Simulation summary

crystal  space group  case  expt.  functional  mean atomic volume [Å³ per atom]
Ni₅CoLi₃Ge₃  Imm2  -  -  DFT (r2SCAN)  11.0
L12 Rh₃Ti  -  -  volume 13.96 Å³/atom (diffraction)  DFT (r2SCAN)  13.9
ZnLi₂SiS₄  I-42m  -  -  WC  19.0
BeZn2STeSe  C2  -  -  PET-MAD-S 1.6 (machine-learned potential)  21.5
BaCN₂  C2/m  -  -  BEEF-vdW  21.0
In₅Ti₃  Pmmm  -  -  TM  19.5
Ga₂In₃AsSb₄  R3m  -  -  PBEsol0+SOC  30.1
Zn₂Ca₃Sr  P4mm  -  -  DFT (r2SCAN)  32.0
ScSbS  P4/nmm  -  -  DFT (PBEsol)  21.7
LiNbO2  P63/mmc  +3% uniaxial strain along [11-20]  unstrained LiNbO2 (P63/mmc): volume 9.66 Å³/atom (diffraction)  DFT-LDA  9.3
Al₂GaBAs₄  P3m1  -  -  DFT-LDA  20.1
WZnAl2  I-4m2  +1% biaxial strain in the (001) plane  -  SOGGA  14.6
Cu₄InMg  F-43m  -  -  DFT (r2SCAN)  14.2
NaICl₂  C2/c  -1% biaxial strain in the (001) plane  -  hybrid DFT (HSE06)  31.7
Mg6AgSn  P4/mmm  -  -  DFT (r2SCAN)  21.1
1T-NbSe₂  -  -  NbSe2 (P-6m2): volume 21.56 Å³/atom (diffraction)  r2SCAN+D3(BJ)  21.8